First-principles data

Task: estimate the PET-MAD-S 1.6 (machine-learned potential) result for CdAgMg₂ [Fm3̄m] (+2% uniaxial deformation along [111]).
Answer: volume 19.3 Å³/atom

Task: estimate the DFT (PBEsol) result for AlGa₂Sb₃ [C2/m] (+1% equibiaxial strain in (001)).
Answer: volume 23.0 Å³/atom

Q: What does DFT (PBEsol) give for reidite (zirconium orthosilicate) [I4₁/a]?
A: The computed band gap is 4.13 eV.
Experiment gives ZrSiO4 (I41/amd) a band gap of 7.1 eV (estimate from synchrotron-excited luminescence spectra).

Task: estimate the r2SCAN meta-GGA result for GaAlBi₂O₆ [R3̄] (P = 15 GPa).
Answer: computed band gap 2.93 eV

Q: What does vdW-DF give for TiAl₂SrO₆ [R32] (P = 1.5 GPa)?
A: The hole mass (harmonic mean over directions) is 1.402 m_e.

Task: estimate the PBE+D3(BJ) result for a sheet of CaI2.
Answer: electron effective mass 0.73 m_e

Task: estimate the SCAN result for Ga₂Sn₂Te₅ [P3̄m1] (remark: doubtful).
Answer: density of states within about 0.2 eV of the Fermi level 0.421 states/eV per atom

Task: estimate the PET-OMat-S (machine-learned potential) result for Mg₂SSe [P3m1] (P = 10 GPa).
Answer: volume 19.0 Å³/atom

Q: What does LAK give for AlV₄C₃ MAX phase (+1.5% equibiaxial strain in (0001))?
A: The density of states within about 0.4 eV of the Fermi level is 0.434 states/eV per atom.

Task: estimate the DFT (PBEsol) result for Cd₂SSe [Cm] (Cm-ordered, unlike-pair fraction 44%).
Answer: formation energy -0.60 eV/atom

Q: What does EAM (force field) give for Fe2Co2PtNi [Amm2] (remark: without LO-TO splitting)?
A: The highest zone-center phonon is 324 cm-1.

Q: What does GLLB-SC give for a two-dimensional crystal of MoWSe₄ (uniaxially strained in-plane by +1.5%, normal to a shortest lattice vector, remaining dimensions unchanged)?
A: The computed band gap is 2.06 eV.

Task: estimate the HSE06@PBE result for Zn₂MgO₃ [I4̄m2] ((100)-plane biaxial strain: +1%, cell clamped out of plane).
Answer: computed smallest direct gap 3.160 eV
As measured, Zn2MgO3 (alloy, P63mc) has a band gap of 3.99 eV (film, optical transmission).

Task: estimate the vdW-DF result for W3Ta3PtAg [Pmmm].
Answer: density of states within about 0.2 eV of the Fermi level 0.823 states/eV per atom

Q: What does DFT (PBE) give for NdS (neodymium monosulfide) [Fm3̄m] (under uniaxial strain of +2.4% in the [001] direction, other dimensions fixed) (remark: without LO-TO splitting)?
A: The highest zone-center phonon is 240 cm-1.

Q: What does DFT (PBEsol) give for KTaO₃ (potassium tantalum oxide) [Pm3̄m]?
A: The density is 7.006 g/cm³, the mean distance to the nearest neighbour is 2.160 Å, the lattice constant a is 3.990 Å and the mean distance from the K site to its 3 nearest neighbours is 2.822 Å.
When it is measured, the density is 7.012 g/cm³ (cubic perovskite) and a = 3.989 Å (cubic perovskite).